[RPBE] alpha-Na2MoO4: lattice constant a = 9.399 Å [expt.: a = 9.12 Å (spinel)]
[r2SCAN] alpha-Zr in P6_3/mmc, hexagonal: bulk modulus = 95 GPa [expt.: bulk modulus = 93.55 GPa (alpha (hcp), hydrostatic synchrotron XRD in diamond anvil cell)]
[LDA] Sr-åkermanite (Sr2MgSi2O7) in P-42_1m, tetragonal: volume = 13.2 Å³ per atom [expt.: volume = 13.81 Å³/atom (293 K, diffraction)]
[RPBE] α-Ti2O3: bulk modulus = 196 GPa [expt.: bulk modulus = 207.6 GPa (adiabatic)]
[revPBE] Zn2MoO4(SeO3) in P2_1, monoclinic (remark: it relaxed far from the starting structure): energy of formation = -1.40 eV per atom
[RPBE] SiP2O7 in Pa-3 (remark: the highest polar mode's): TO phonon at Γ = 1141 cm⁻¹
[revPBE] L12 FeNi3 in Pm-3m: elastic constant C33 = 260 GPa, elastic constant C44 = 125 GPa, elastic constant C66 = 125 GPa [expt.: C44 = 124 GPa (298 K)]
[r2SCAN+rVV10] Pb3Bi(PO4)3 in Cc: lattice constant a = 10.351 Å, lattice constant b = 14.616 Å, lattice constant c = 8.952 Å, cell angle β = 125.25 degrees
[MS2] layered LiVO2 in R-3m: longitudinal speed of sound = 7.50 km/s, transverse speed of sound = 4.38 km/s, Debye temperature = 693 K
[revPBE+D3] CsCl-type NH4Cl in P-43m, cubic: lattice constant a = 3.800 Å
[PBE+D3] molybdite (MoO3) (remark: D3 may have made this false): calculated band gap = 1.89 eV [expt.: band gap = 3.0 eV (orthorhombic layered)]
[r2SCAN, corrected for spin-orbit coupling] Cs2Sb in Pnma, orthorhombic: calculated least direct gap = 0.46 eV
[vdW-DF-cx, Reuss's bound, as under hydrostatic pressure] beta-GaS: bulk modulus = 26 GPa [expt.: bulk modulus = 37 GPa]
[r2SCANh] tetragonal TlInTe2 in I4/mcm, tetragonal: calculated band gap = 1.36 eV [expt.: band gap = 0.86 eV (indirect)]
[PBE0] inyoite (CaB3O3(OH)5·4H2O): calculated least direct gap = 7.59 eV
[r2SCAN0] InP: lattice constant a = 5.874 Å [expt.: a = 5.87 Å (cubic, single crystal)]